Simulation summary

1. delafossite PdCoO₂ in R3̄m, rhombohedral: PET-MAD-S 1.6 (machine-learned potential) volume 10 Å³ per atom
2. CaMg₂Ga₄ in I4/mmm, tetragonal: HSE06 volume 20 Å³ per atom
3. TaNbCo₂SiGe in I4̄, tetragonal: PET-OMat-S (machine-learned potential) volume 15 Å³ per atom
4. Ti₂V₃S₄Se₆ in P3m1, trigonal: rVV10 volume 20 Å³ per atom
5. YScSe2 in P4/mmm: HSE06 volume 22 Å³ per atom
6. Ti₄N₄At₃Br in Fmm2, orthorhombic: vdW-DF2 volume 23 Å³ per atom
7. CuAuZnGeSe₄ in I4̄, tetragonal: r²SCAN0 volume 23 Å³ per atom
8. Ba₂Ag₂SeTeCl₂ in P4mm, tetragonal: PBEsol volume 27 Å³ per atom
9. Ca₈SnGeP₂ in I4/mmm, tetragonal, at 3 GPa: LDA volume 27 Å³ per atom
10. GaAl2NP2 in Imm2, at 6 GPa: r2SCAN volume 16 Å³ per atom
11. RbRaF₆ in Pm3̄, cubic, -2% uniaxial strain along [001]: r²SCAN+SOC volume 17 Å³ per atom
12. CsGeSbI₆ in P312, trigonal: optB88-vdW (remark: doubtful: it relaxed to a cell whose proportions differ from the given one's by over 8%) volume 48 Å³ per atom
13. GaAlBSb₃ in C222₁, orthorhombic: r2SCAN volume 25 Å³ per atom
14. WTlOBr4 in C2/m, +1.6% biaxial strain in the (100) plane: r²SCAN+rVV10 volume 26 Å³ per atom
15. β-Si₃N₄, +1.5% biaxial strain in the (0001) plane: PBEsol volume 11 Å³ per atom [experiment: unstrained Si3N4 (P63/m): volume = 10.39 Å³/atom (200 K, diffraction)]
16. Zn₄SSe₃ in P3m1, trigonal: r²SCAN+SOC volume 22 Å³ per atom